Simulation summary

Be3Al2Si6O18 beryl
functional: vdW-DF3-opt2
lattice constant a: 9.269 Å
lattice constant c: 9.247 Å
experiment: a = 9.21, c = 9.17 Å (beryl)

HfRh (space group Pm-3m)
functional: r2SCAN
lattice constant a: 3.251 Å
experiment: a = 3.227 Å (CsCl type, X-ray diffraction)

ZrSeS (space group P3m1)
functional: r2SCAN
lattice constant a: 3.748 Å
lattice constant c: 6.266 Å

wurtzite GaN (space group P63mc)
functional: vdW-DF2
lattice constant a: 3.279 Å
lattice constant c: 5.359 Å
experiment: a = 3.18, c = 5.17 Å (hexagonal, 300 K)

FeB-type YPt (space group Pnma)
functional: HSEsol
lattice constant a: 6.923 Å
lattice constant b: 4.507 Å
lattice constant c: 5.496 Å

Cs4Ge(P2Se6)2 (space group Pca21)
functional: r2SCAN
lattice constant a: 14.726 Å
lattice constant b: 7.750 Å
lattice constant c: 25.006 Å
experiment: a = 14.327, b = 7.62, c = 24.63 Å (293 K, diffraction, on the paper's own axes)

orthorhombic antimony triselenide
functional: AM05
lattice constant a: 12.237 Å
lattice constant b: 3.976 Å
lattice constant c: 11.385 Å
experiment: a = 11.68 Å (300 K, on the paper's own axes)

GdRh2Si2 (space group I4/mmm)
functional: vdW-DF-cx
lattice constant a: 4.034 Å
lattice constant c: 9.985 Å
experiment: a = 4.042, c = 9.986 Å (ThCr2Si2-type tetragonal, powder X-ray diffraction)

D023 ZrAl3 (space group I4/mmm)
functional: r2SCAN+rVV10
lattice constant a: 3.994 Å
lattice constant c: 17.202 Å
experiment: a = 4.01, c = 17.32 Å (tetragonal)

Tl4Nb2S11 (space group P-1)
functional: revTPSS
lattice constant a: 7.939 Å
lattice constant b: 9.017 Å
lattice constant c: 13.135 Å
cell angle α: 72.96 degrees
cell angle β: 88.96 degrees
cell angle γ: 85.00 degrees

lanthanum oxytelluride (La2O2Te) (space group I4/mmm, No. 139)
functional: r2SCAN
lattice constant a: 4.131 Å
lattice constant c: 13.159 Å
experiment: a = 4.123, c = 13.096 Å (diffraction)

Na2In2GeS6 (space group Cc, No. 9)
functional: revPBE
lattice constant a: 12.430 Å
lattice constant b: 8.223 Å
lattice constant c: 12.724 Å
cell angle β: 107.99 degrees
experiment: a = 12.165, b = 7.821, c = 12.236 Å (single crystal, 293 K, single-crystal X-ray diffraction, on the paper's own axes)

aluminum molybdate (Al2Mo3O12) (space group P21/c, No. 14)
functional: r2SCANh
lattice constant a: 15.416 Å
lattice constant b: 9.037 Å
lattice constant c: 15.379 Å
cell angle β: 109.12 degrees

CdI2-type manganese iodide
functional: PBEsol
lattice constant a: 4.051 Å
lattice constant c: 6.875 Å
experiment: a = 4.16 Å

TiRh (space group P4/mmm)
functional: r2SCAN
lattice constant a: 2.945 Å
lattice constant c: 3.395 Å
experiment: a = 2.988, c = 3.35 Å (diffraction)

CeIn3 (space group Pm-3m, No. 221)
functional: vdW-DF3-opt2
lattice constant a: 4.668 Å
experiment: a = 4.688 Å (powder, 293 K, measured on cooling, X-ray diffraction)

spinel tin nitride
functional: r2SCAN0
lattice constant a: 8.953 Å
experiment: a = 9.037 Å (powder, neutron diffraction)

Zr5Ge3 (space group P63/mcm, No. 193)
functional: LDA
lattice constant a: 7.955 Å
lattice constant c: 5.506 Å
experiment: a = 7.99 Å (Mn5Si3 type, at 31.2% Ge)

D023 hafnium trialuminide (space group I4/mmm, No. 139)
functional: r2SCANh
lattice constant a: 3.972 Å
lattice constant c: 17.059 Å
experiment: a = 3.89 Å (TiAl3 type (DO22), high-temperature form)

tantalum trichloride (TaCl3) (space group C2/m, No. 12)
functional: r2SCAN+D4
lattice constant a: 6.172 Å
lattice constant b: 9.847 Å
lattice constant c: 6.460 Å
cell angle β: 106.29 degrees

Mn7SiO12 (space group I41/acd, No. 142)
functional: r2SCAN0
lattice constant a: 9.387 Å
lattice constant c: 18.594 Å
experiment: a = 9.432, c = 18.703 Å (braunite, single crystal, X-ray diffraction)

cesium tellurium iodide (Cs2TeI6) (space group Fm-3m, No. 225)
functional: BLYP
lattice constant a: 12.637 Å
experiment: a = 11.7 Å (K2PtCl6 type, X-ray powder diffraction)

rutile-type iridium oxide
functional: optB88-vdW
lattice constant a: 4.520 Å
lattice constant c: 3.189 Å
experiment: a = 4.505, c = 3.159 Å (powder)

rhodochrosite (manganese carbonate) (space group R-3c, No. 167)
functional: PBE+U
lattice constant a: 4.847 Å
lattice constant c: 15.974 Å
experiment: a = 4.776, c = 15.69 Å (calcite structure, powder, 300 K, energy-dispersive XRD)

K2Hg3Sn2S8 (space group Aea2, No. 41)
functional: PBE
lattice constant a: 20.033 Å
lattice constant b: 10.072 Å
lattice constant c: 8.913 Å
experiment: a = 19.563, b = 9.853, c = 8.467 Å (single crystal, single-crystal X-ray diffraction, on the paper's own axes)

β-sodium ferrite
functional: revPBE
lattice constant a: 5.792 Å
lattice constant b: 7.164 Å
lattice constant c: 5.524 Å
experiment: a = 5.672, b = 7.136, c = 5.377 Å (diffraction, on the paper's own axes)

KAsSe2 (space group Cc)
functional: optB86b-vdW
lattice constant a: 7.752 Å
lattice constant b: 10.398 Å
lattice constant c: 12.709 Å
cell angle β: 108.79 degrees

alpha-tin monoselenide
functional: r2SCAN
lattice constant a: 11.673 Å
lattice constant b: 4.126 Å
lattice constant c: 4.702 Å
experiment: a = 11.5, b = 4.1, c = 4.4 Å (orthorhombic, Pnma setting, powder X-ray diffraction, on the paper's own axes)

cotunnite-type lead(II) bromide
functional: vdW-DF-cx
lattice constant a: 7.932 Å
lattice constant b: 4.711 Å
lattice constant c: 9.553 Å
experiment: a = 8.068, b = 4.767, c = 9.466 Å (on the paper's own axes)

rock-salt silver chloride
functional: HSE06+D3
lattice constant a: 5.491 Å
experiment: a = 5.54 Å (sodium chloride structure, 298 K)

ZnWO4 (space group P2/c)
functional: revTPSS
lattice constant a: 4.702 Å
lattice constant b: 5.730 Å
lattice constant c: 4.930 Å
cell angle β: 90.57 degrees
experiment: a = 4.68, b = 5.712, c = 4.933 Å (wolframite, powder x-ray diffraction, on the paper's own axes)

marshite (copper iodide)
functional: rev-vdW-DF2
lattice constant a: 6.034 Å
experiment: a = 6.043 Å (sphalerite, 298 K)